Calculated properties

cubic K2PtI6 in Fm-3m, no. 225 by HSE06 → calculated direct gap E_g,dir 1.191 eV; vs lab value: K2PtI6 (P4/mnc): band gap = 1.36 eV (powder)
rhombohedral InGaZnO4 in R3m, no. 160, -2.4% [0001] uniaxial strain by BLYP → calculated direct gap E_g,dir 1.103 eV; vs lab value: unstrained InGaZnO4 (R-3m): band gap = 3.27 eV (powder, optical gap)
W2S3Se in Cm, -1.5% uniaxial strain along [010] by GFN1-xTB (tight binding) → calculated direct gap E_g,dir 1.909 eV
cubic TiSiO4 in F-43m, no. 216 by GW (G0W0@PBE) → calculated direct gap E_g,dir 7.125 eV
defect chalcopyrite CdGa2S4 by HSE06@PBE → calculated direct gap E_g,dir 3.050 eV; vs lab value: smallest direct gap = 3.25 eV (thiogallate, 300 K, forbidden transition, optical)
orthorhombic YAl2N3 in Cmc21, no. 36, +1% [010] uniaxial strain by GLLB-SC → calculated direct gap E_g,dir 4.681 eV
HgZnSn2O6 in R3 by PBEsol → calculated direct gap E_g,dir 0.595 eV
ordered In0.5Ga0.5Te, ultrathin sheet by HSE06 → calculated direct gap E_g,dir 2.168 eV